{"formula": "sodium samarium selenide NaSmSe2", "sg": "R-3m, #166", "xc": "HSE06", "remark": "4f levels left out", "calculated minimum direct energy gap [eV]": 3.42}
{"formula": "Ca5Zn4Ga", "sg": "P4/mmm", "xc": "r2SCAN, from the optical spectrum", "intraband plasma energy ħω_p [eV]": 5.76}
{"formula": "NbSeBr", "sg": "P63mc", "xc": "r2SCAN, averaged at 300 K", "direction-averaged hole mass [m0]": 1.15}
{"formula": "BaCdS2", "sg": "Cmcm", "xc": "r²SCAN", "V/N [Å³ per atom]": 27.7, "experimental value": "BaCdS2 (Pnma): volume 26.38 Å³/atom (diffraction)"}
{"formula": "thallium iodide TlI2", "sg": "P-1, #2", "xc": "r²SCAN", "ε_inf": 8.29}
{"formula": "nickel boride Ni3B", "sg": "Pnma, #62", "xc": "r²SCAN", "direction-averaged CLTE at room temperature (full QHA with r2SCAN) [ppm/K]": 10.4, "absolute ratio of negative- to positive-Grüneisen mode contributions to thermal expansion at room temperature, calculated with r²SCAN [%]": 0.0}
{"formula": "ruthenium antimonide RuSb", "sg": "Pnma, #62", "xc": "PBEsol", "electron-phonon resistivity at 300 K [μΩ-cm]": 58.1}
{"formula": "lithium palladium hydride LiPdH2", "sg": "R-3m, #166", "xc": "r²SCAN", "V/N [Å³ per atom]": 8.8}
{"formula": "intermetallic Rb3Tl5", "sg": "P2/c, #13", "xc": "a learned potential, which relaxed it where DFT didn't", "volume from machine-learning force field relaxation without DFT refinement [Å³ per atom]": 42.50, "formation energy ΔEf predicted by a machine-learned interatomic potential (MLIP) for its own relaxed structure [eV/atom]": -0.087, "energy above hull (E_hull) from relaxation with only a machine learning interatomic potential [meV per atom]": 56}
{"formula": "PdAlO2", "sg": "R-3m", "xc": "linear response in PBEsol", "electron-phonon coupling constant λ": 0.06}
{"formula": "strontium yttrium copper oxide Sr2YCu3O6", "sg": "P4/mmm, #123", "xc": "r2SCAN+rVV10", "V/N [Å³ per atom]": 12.6}
{"formula": "Ra2P2Se6", "sg": "R-3m, #166", "xc": "HSE06", "calculated E_gap [eV]": 1.77}
{"formula": "strontium manganese nitride SrMn2N2", "sg": "P-3m1, #164", "xc": "r²SCAN", "calculated density [g cm⁻³]": 5.41, "energy above the lowest-energy combination of other phases [meV per atom]": 55, "cohesive energy of the solid [eV/atom]": 4.22}
{"formula": "Cs2HfB2O6", "sg": "R-3m, #166", "xc": "HSE06", "calculated E_gap [eV]": 5.71}
{"formula": "ZnGeTe2", "sg": "P3m1, #156", "xc": "r²SCAN", "calculated E_gap [eV]": 1.25}
{"formula": "SnSrGeSe3S", "sg": "Ama2, #40", "xc": "r²SCAN", "net magnetic moment μ [μ_B/atom]": 0.00}
{"formula": "ScSeBr", "sg": "Pmmn, #59", "xc": "r2SCAN+D4", "minimum energy spacing between the highest and second-highest valence bands near the band edge [eV]": 0.18, "minimum eigenvalue of the hole effective-mass tensor [m0]": 0.30, "hole effective mass in the heaviest direction [m0]": 31.6, "energy separation to the next band at the valence band maximum [eV]": 0.25, "average in-plane hole effective mass [m0]": 0.40}
{"formula": "intermetallic Ca2MgPd3", "sg": "R-3m, #166", "xc": "r²SCAN", "formation energy [eV/atom]": -0.69}
{"formula": "potassium aluminum titanium oxide KAlTiO4", "sg": "I-4, #82", "xc": "a symmetry test for polarity (on r2SCAN's structure)", "ideal polarisation reversal field [MV/cm]": 0.0}
{"formula": "Cd2SrBr3Cl3", "sg": "P31m, #157", "xc": "r²SCAN", "r2SCAN starting-point direct band gap [eV]": 3.85}
{"formula": "K2GeBr6", "sg": "I4/m", "xc": "r2SCAN+rVV10", "formation energy [eV/atom]": -1.22}
{"formula": "barium strontium oxide Ba2SrO2", "sg": "P-3m1, #164", "xc": "r2SCAN, from the optical spectrum", "intraband plasma energy ħω_p [eV]": 2.61}
{"formula": "Ta2V3Os", "sg": "R-3m", "xc": "PBEsol", "logarithmic average phonon frequency ω_log [meV]": 21.5, "intrinsic London penetration depth [nm]": 57, "clean-limit coherence length [nm]": 1357, "λ⟨ω²⟩ [meV²]": 251}
{"formula": "mercury tin fluoride Hg3SnF6", "sg": "R-3, #148", "xc": "r2SCAN with independent particles and HSE06's gap, where absorption reaches 1 per μm", "remark": "by direct transitions alone, 0.37 eV above the indirect gap", "photon energy at which the absorption coefficient reaches 1 μm⁻¹ [eV]": 3.37}